First-principles data

| Crystal | Symmetry | Method | Remark | Calculated band gap [eV] | experiment |
|---|---|---|---|---|---|
| W₃Si₄ | I4/mmm | DFT-r2SCAN | - | 0.00 | - |
| Pr₂PbSe₄ | I4̄2d | DFT-HSE06 | 4f levels left out | 2.29 | - |
| Hf₂Sb₃Te | Cm | DFT-r2SCAN | - | 0.00 | - |
| CdPb2As2 | R-3m | r²SCAN+rVV10 | - | 0.00 | - |
| CsAs₅S₈ | Cm | r²SCAN+rVV10 | - | 0.71 | - |
| ZnAl10O16 | R3m | DFT-r2SCAN | - | 5.32 | - |
| ordered LiIn₀.₅Al₀.₅Te₂ | I4̄ | HSE06+D3 | - | 2.55 | - |
| Bi₃SbO₇ | Cmcm | DD-RSH-CAM with spin-orbit coupling | - | 3.11 | Bi3SbO7 (P-1): band gap 2.71 eV (powder, UV-vis diffuse reflectance) |